DFT results

cubic CsPbF3, +1.5% equibiaxial strain in (001), other strain components zero by DFT-PBEsol => computed band gap 2.6 eV
orthorhombic TiVGa5 in Pmc21, +2% equibiaxial strain in (010), other strain components zero by DFT-PBE => computed band gap 0.0 eV
cubic HfSiO4 in F-43m, +2% equibiaxial strain in (111), other strain components zero by DFT-PBEsol => computed band gap 5.0 eV [lab value: unstrained HfSiO4 (amorphous): band gap 6.0 eV]
trigonal YGa2BN4 in P3m1 by GW (G0W0@PBE) => computed band gap 2.5 eV
orthorhombic ordered Cd0.5Zn0.5F2 in Cmmm, ε_[100] = -1%, uniaxial by GW (G0W0@PBE) => computed band gap 6.0 eV
tetragonal SnMgO2 in P4mm by LDA (VWN) => computed band gap 1.5 eV
orthorhombic Fe6Co5Ni in Cmmm, (100)-plane biaxial strain: +1% by DFT-PBE => computed band gap 0.0 eV
rhombohedral ordered CdSn0.5Ge0.5O3 in R3, at 4 GPa by DFT-HSE06 => computed band gap 3.1 eV
PbAl2TiO6 in P-3m1 by DFT-HSE06 => computed band gap 0.0 eV
cubic FeAl in Pm-3m, ε_[001] = -2%, uniaxial by RPBE => computed band gap 0.0 eV [lab value: unstrained FeAl (Pm-3m): band gap 0 eV (metallic, no gap)]
GeF2 in Pnma, +0.75% biaxial strain in the (001) plane by DFT (LDA) => computed band gap 4.0 eV
2H-SnS2 in P-3m1 by PBEsol+D3(BJ) => computed band gap 1.0 eV [lab value: band gap 2.22 eV (CdI2 type, single crystal, 300 K, indirect, allowed transitions, optical absorption)]
ZrTiSe4 in P2/m, +0.75% biaxial strain in the (100) plane by PBE+D3(BJ) => computed band gap 0.0 eV
tetragonal ordered Mg0.5Zn0.5O in P-4m2 by PBEsol0 => computed band gap 4.4 eV [lab value: Mg0.5Zn0.5O (alloy): band gap 4.5 eV (film)]
rhombohedral KO3Br in R3m by GW (G0W0@PBEsol) => computed band gap 6.6 eV
GaAl2N3 in Cm, Cm order with 39% unlike pairs by DFT-PBE => computed band gap 3.4 eV [lab value: GaAl2N3 (alloy, P63mc): band gap 4.87 eV (film, optical transmittance and reflectance)]
trigonal Zn3S2Te in P3m1 by PBE0 => computed band gap 2.1 eV
tetragonal CuAuRe2O8 in I-4 by DFT-HSE06 => computed band gap 1.9 eV
trigonal ordered Cd0.25Zn0.75S0.75Se0.25 in P3m1, (0001)-plane biaxial strain: +1.5% by PBE0@PBE => computed band gap 3.2 eV
PdNi6Cu2Sn3 in P-3m1, at 4.5 GPa by DFT-r2SCAN => computed band gap 0.0 eV
cubic TiO2 in Fd-3m by DFT-PBE => computed band gap 3.2 eV [lab value: TiO2 (TiO2(B)): band gap 3.0 eV (n-type)]
In2Ga3P2As3 in Cm, +1.5% biaxial strain in the (010) plane by DFT-PBEsol (remark: doubtful: the gap is so narrow that the bands may be crossed or inverted) => computed band gap 0.1 eV
trigonal AuCu5Sn6 in P-3m1, at 8 GPa by DFT-PBEsol => computed band gap 0.0 eV
BaSrZrTiO6 in Pmmm by TPSS => computed band gap 2.3 eV